Simulation summary

rock salt gadolinium monoarsenide by DFT (r2SCAN) → volume per atom 26 Å^3/atom; vs experimental value: volume 25.08 Å³/atom (diffraction)
Mo6Co7 (R-3m) by DFT (r2SCAN) → volume per atom 13 Å^3/atom; vs experimental value: volume 12.90 Å³/atom (diffraction)
KCuO$_{2}$ (potassium cuprate(III)) (Cmcm, orthorhombic) by r2SCAN+U → formation enthalpy -1.1 eV per atom
PbMg$_{2}$Cl$_{6}$ (P$\bar{3}$1m, trigonal) by AFQMC on cohesion (against r2SCAN) → cohesive energy correction ΔE$_{coh}$ from AFQMC 0.09 eV per atom